Simulation summary

Compound & Symmetry & Functional & Remark & Result & experiment \\
\hline
chalcopyrite AgAlS₂ & - & revPBE & - & lattice constant a 5.808 angstrom; lattice parameter c 10.561 angstrom & a = 5.707, c = 10.28 Å (chalcopyrite, 298 K) \\
tetragonal LaCuOSe & P4/nmm, No. 129 & r2SCAN0 & - & lattice constant a 4.054 angstrom; lattice parameter c 8.842 angstrom & a = 4.067, c = 8.797 Å (powder, X-ray diffraction) \\
alpha-La₂S₃ & - & vdW-DF3-opt2 & - & lattice constant a 7.544 angstrom; b-axis length 4.137 angstrom; lattice parameter c 15.749 angstrom & a = 7.66, b = 4.22, c = 15.95 Å (diffraction, on the paper's own axes) \\
inverse spinel MgIn₂S₄ & Imma, No. 74 & rev-vdW-DF2 & - & lattice constant a 7.678 angstrom; b-axis length 7.600 angstrom; lattice parameter c 10.753 angstrom & - \\
trirutile MgTa₂O₆ & - & HSE06+D3 & - & lattice constant a 4.689 angstrom; lattice parameter c 9.139 angstrom & a = 4.719, c = 9.213 Å (polycrystal, X-ray diffraction) \\
D019 YAl₃ & - & revTPSS & - & lattice constant a 6.257 angstrom; lattice parameter c 4.555 angstrom & a = 6.276, c = 4.582 Å (Ni3Sn type, single crystal, X-ray diffraction) \\
monoclinic P₂Se₅ & P2₁/c, No. 14 & optB88-vdW & - & lattice constant a 6.989 angstrom; b-axis length 20.360 angstrom; lattice parameter c 5.742 angstrom; β 113.51 ° & - \\
tetragonal CsAuI₃ perovskite & I4/mmm, No. 139 & revPBE & - & lattice constant a 8.849 angstrom; lattice parameter c 13.215 angstrom & a = 8.284, c = 12.092 Å (297 K, diffraction) \\
orthorhombic BaTm₂CuO₅ & Pnma, No. 62 & LDA & - & lattice constant a 11.816 angstrom; b-axis length 5.501 angstrom; lattice parameter c 6.911 angstrom & a = 12.095, b = 5.6, c = 7.06 Å (diffraction, on the paper's own axes) \\
hexagonal ZrIrSn & P6̄2c, No. 190 & r2SCAN & - & lattice constant a 7.345 angstrom; lattice parameter c 7.401 angstrom & a = 7.321, c = 7.322 Å (single crystal, single-crystal X-ray diffraction) \\
tetragonal YB₄ & P4/mbm, No. 127 & BEEF-vdW & - & lattice constant a 7.102 angstrom; lattice parameter c 4.019 angstrom & a = 7.111, c = 4.017 Å \\
monoclinic AsSeI & P2₁/c, No. 14 & BEEF-vdW & it relaxed far from the starting structure & lattice constant a 9.733 angstrom; b-axis length 4.407 angstrom; lattice parameter c 14.217 angstrom; β 133.59 ° & - \\
alpha-AlH₃ & - & HSE06 & - & lattice constant a 4.407 angstrom; lattice parameter c 11.729 angstrom & a = 4.449, c = 11.804 Å (powder) \\
tetragonal LaOBr & P4/nmm, No. 129 & optB86b-vdW & - & lattice constant a 4.138 angstrom; lattice parameter c 7.406 angstrom & a = 4.14, c = 7.36 Å (PbFCl type) \\
rhombohedral Sb₂Te₃ & R3̄m, No. 166 & r2SCAN & - & lattice constant a 4.307 angstrom; lattice parameter c 32.456 angstrom & a = 4.25, c = 30.4 Å (tellurantimony, tellurobismuthite type) \\
Nb₂CAs MAX phase & - & MS2 & - & lattice constant a 3.314 angstrom; lattice parameter c 11.908 angstrom & a = 3.322, c = 11.911 Å (293 K, powder XRD) \\
α-ThSi2-type LaSi2 & I41/amd & revPBE+D3 & - & lattice constant a 4.231 angstrom; lattice parameter c 13.746 angstrom & a = 4.27, c = 13.74 Å (ThSi2 type) \\
rhombohedral CrF₃ & R3̄c, No. 167 & PBE & - & lattice constant a 5.116 angstrom; lattice parameter c 13.305 angstrom & a = 4.98, c = 13.22 Å (trigonal) \\
L12 Mn₃Ir & Pm3̄m, No. 221 & LDA & - & lattice constant a 3.566 angstrom & a = 3.78 Å (L12 (AuCu3 type)) \\
orthorhombic Ga₂Sn₂S₅ & Pna2₁, No. 33 & optB88-vdW & - & lattice constant a 12.556 angstrom; b-axis length 6.295 angstrom; lattice parameter c 10.988 angstrom & a = 12.41, b = 6.22, c = 10.88 Å (diffraction, on the paper's own axes) \\
perite PbBiO₂Cl & - & revPBE+D3 & - & lattice constant a 5.663 angstrom; b-axis length 12.277 angstrom; lattice parameter c 5.613 angstrom & a = 5.627, b = 12.425, c = 5.575 Å (diffraction, on the paper's own axes) \\
monoclinic CuNb₃O₈ & P2₁/c, No. 14 & PBEsol & - & lattice constant a 7.482 angstrom; b-axis length 5.036 angstrom; lattice parameter c 15.218 angstrom; β 107.44 ° & a = 7.536 Å (powder X-ray diffraction, on the paper's own axes) \\
L12 TaRh₃ & Pm3̄m, No. 221 & PBE & - & lattice constant a 3.892 angstrom & a = 3.86 Å (L1_2) \\
tetragonal Fe₂Ge₃ & P4̄c2, No. 116 & PBE0 & - & lattice constant a 5.693 angstrom; lattice parameter c 9.103 angstrom & a = 5.585, c = 8.94 Å \\
C11b WSi₂ & - & BLYP & - & lattice constant a 3.285 angstrom; lattice parameter c 7.947 angstrom & a = 3.212, c = 7.88 Å (tetragonal) \\
LaVO4 & P21/c & r2SCAN+D3 & - & lattice constant a 6.704 angstrom; b-axis length 7.264 angstrom; lattice parameter c 8.372 angstrom; β 125.81 ° & b = 7.283 Å (powder XRD at ambient pressure, on the paper's own axes) \\
alpha-KNO₃ & - & PBEsol & - & lattice constant a 6.366 angstrom; b-axis length 5.405 angstrom; lattice parameter c 9.156 angstrom & a = 5.41 Å (oP20, on the paper's own axes) \\
inverse spinel NiFe₂O₄ & Imma, No. 74 & PBE & - & lattice constant a 5.894 angstrom; b-axis length 5.929 angstrom; lattice parameter c 8.292 angstrom & - \\
hexagonal WB₄ & P6₃/mmc, No. 194 & PBE+D3 & - & lattice constant a 2.929 angstrom; lattice parameter c 10.946 angstrom & - \\
TmAu2 & I4/mmm & LDA & - & lattice constant a 3.596 angstrom; lattice parameter c 8.758 angstrom & a = 3.644, c = 8.896 Å (diffraction) \\
ilmenite (FeTiO₃) & - & revTPSS & - & lattice constant a 5.080 angstrom; lattice parameter c 13.830 angstrom & a = 5.087, c = 14.085 Å (ilmenite, synthetic, X-ray diffraction) \\
TiMn₂ Laves phase & - & PBEsol & - & lattice constant a 4.673 angstrom; lattice parameter c 7.726 angstrom & a = 4.81, c = 7.88 Å (MgZn2 type (C14)) \\